crystal & symmetry & case & method & V/N [Å³ per atom] & experimental value \\
\hline
monoclinic PdNb$_{2}$Se$_{6}$ & C2/m & - & rev-vdW-DF2 & 21.6 & - \\
monoclinic C$_{6}$H$_{11}$Cl$_{3}$O$_{2}$ & P2$_{1}$/c & at 2 GPa & LDA & 8.4 & C6H11Cl3O2 (P21/c) at ambient pressure: volume = 11.18 Å³/atom (203 K, diffraction) \\
hexagonal lutetium monotelluride & P6$_{3}$/mmc & - & PBEsol & 26.4 & LuTe (Fm-3m): volume = 26.48 Å³/atom (diffraction) \\
hexagonal MnNi$_{5}$ & P$\bar{6}$2m & - & MACE-MPA-0 (machine-learned potential) & 11.2 & - \\
tetragonal Mo$_{3}$Ga$_{2}$ & P4/mbm & - & PBEsol & 14.9 & - \\
Co2NiAg3 & P3m1 & +2% biaxial strain in the (0001) plane & PBEsol & 14.0 & - \\
GaAs5 & Cc & at 8 GPa & r²SCAN+D3(BJ) & 18.7 & - \\
CaCuO2 & P21/m & at 2 GPa & r2SCAN & 12.2 & - \\
tetragonal UCoGa$_{5}$ & P4/mmm & +1.5% biaxial strain in the (001) plane & TM & 16.7 & unstrained UCoGa5 (P4/mmm): volume = 17.21 Å³/atom (diffraction) \\
Pd6BiAs & R-3m & -0.75% uniaxial strain along [0001] & MACE-MPA-0 (machine-learned potential) & 16.8 & - \\
rhombohedral Sc$_{3}$Ag$_{3}$CrSe$_{8}$ & R$\bar{3}$m & - & PET-OMat-S (machine-learned potential) & 23.0 & - \\
CdI2-type silicon disulfide & - & - & rVV10 & 18.7 & SiS2 (I-42d): volume = 21.34 Å³/atom (diffraction) \\
tetragonal Ag$_{2}$MgSiO$_{4}$ & I$\bar{4}$ & at 8 GPa & SCAN & 12.1 & - \\
Cu2ZnGeTe4 & Ama2 & - & r2SCAN & 27.5 & - \\
Sr3TiFe2O9 & P4/mmm & +1.6% uniaxial strain along [110] & PET-OMat-S (machine-learned potential) & 12.1 & - \\
orthorhombic TiMoSe$_{4}$ & Cmm2 & - & rev-vdW-DF2 & 21.1 & - \\